Calculated properties

According to r²SCAN+rVV10, KAuNpSe₃ (space group Cmcm) has an Au local moment of -0.05 μ_B and a Np local moment of 3.12 μ_B.
At the r²SCAN+rVV10 level, C₁₀H₂₄Cl₃CuN (space group P-1) shows a Cu local moment of 0.56 μ_B.
At the r²SCAN+U level, Li4NiMoO6 (space group C2) shows a Ni local moment of 1.66 μ_B.
According to r²SCAN+rVV10, BaEuAsI (space group R3m) has a Eu local moment of 6.85 μ_B and an As local moment of -0.06 μ_B.
According to r²SCAN+U, CrSnO₄ (space group P2₁/c) has a Cr local moment of 1.84 μ_B.
According to r2SCAN, ZrCo₄Zn₈ (space group I4/mmm) has a Zr local moment of 0.20 μ_B and a Co local moment of 1.56 μ_B.
According to r2SCAN, ScTiGe (space group P-62m) has a Sc local moment of 0.06 μ_B.
According to r2SCAN, TiV₂Cr (space group P4/mmm) has a Ti local moment of 0.15 μ_B, a V local moment of 1.36 μ_B and a Cr local moment of -1.71 μ_B.
According to r²SCAN+rVV10, NaLiPaBr₆ (space group P-31c) has a Pa local moment of 0.97 μ_B.
At the r2SCAN level, Rb2AmP4O12 (space group I-4) shows an Am local moment of 6.35 μ_B.
According to r2SCAN, W₂CrMn₃ (space group R-3m) has a Cr local moment of -1.54 μ_B and a Mn local moment of 2.20 μ_B.
At the r²SCAN+U level, MnPuO₄(OH)₂ (space group Cm) shows a Mn local moment of 3.24 μ_B and a Pu local moment of 1.24 μ_B.
According to r2SCAN, Na3GaCr2Se6 (space group C2/m) has a Ga local moment of 0.05 μ_B and a Cr local moment of 2.95 μ_B.
At the r2SCAN level, La2EuB10O19 (space group C2) shows a Eu local moment of 6.68 μ_B.
At the r2SCAN level, MnFe₃ (space group P-6m2) shows a Mn local moment of 3.57 μ_B.
At the r²SCAN+U level, Ca₂NiCoO₆ (space group I4/m) shows a Ni local moment of 0.96 μ_B and a Co local moment of 2.30 μ_B.
At the r²SCAN+U+rVV10 level, K₂Ag₂NiCl₆ (space group C2/m) shows a Ni local moment of 1.70 μ_B.
According to r²SCAN+U, RbCu₂UBr₈ (space group P-1) has a Cu local moment of -0.28 μ_B and a U local moment of 1.95 μ_B.
According to r2SCAN, FeCoPt3 (space group P21/m) has a Fe local moment of 3.39 μ_B and a Co local moment of 2.16 μ_B.
According to r2SCAN, La₆Mg₂N (space group Fm-3m) has a La local moment of 0.06 μ_B and a N local moment of 0.05 μ_B.
According to r2SCAN, NiPd₅ (space group P-62m) has a Ni local moment of 1.26 μ_B.
At the r2SCAN level, CoNiRh₂ (space group P4/mmm) shows a Co local moment of 2.27 μ_B, a Ni local moment of 0.94 μ_B and a Rh local moment of 0.95 μ_B.
According to r2SCAN, Ba₁₂MgAu₅ (space group Immm) has a Mg local moment of 0.23 μ_B.
At the r2SCAN level, VCr2Ni9 (space group P4/mmm) shows a V local moment of 0.17 μ_B and a Cr local moment of 2.70 μ_B.
According to r2SCAN, SrNpF₆ (space group Fm-3m) has a Np local moment of 2.57 μ_B.
According to r2SCAN, Ce₂USe₃S₃ (space group P-62m) has a Ce local moment of 0.56 μ_B, a U local moment of 1.47 μ_B, a Se local moment of -0.10 μ_B and a S local moment of -0.12 μ_B.
According to r2SCAN, LiCmCl₄ (space group I4₁/a) has a μ_Cm of 6.75 μ_B.
At the r2SCAN level, FeCo₃ (space group C2/m) shows a Fe local moment of 2.99 μ_B.
At the r2SCAN level, MnCo₃ (space group P4/mmm) shows a Mn local moment of 3.36 μ_B. As measured, Co0.75Mn0.25 (alloy, Fm-3m) has an ordered moment of 0.21 μB (for Mn, average moment).
According to r2SCAN, NaCu(CO₃)₂ (space group R-3) has a Cu local moment of 1.01 μ_B and an O local moment of 0.12 μ_B.
According to r2SCAN, Sc2MnPd (space group P4/mmm) has a Sc local moment of -0.18 μ_B, a Mn local moment of 3.86 μ_B and a Pd local moment of 0.04 μ_B.
At the r2SCAN level, Sr2CoScPO3 (space group P4/nmm) shows a Co local moment of 0.67 μ_B.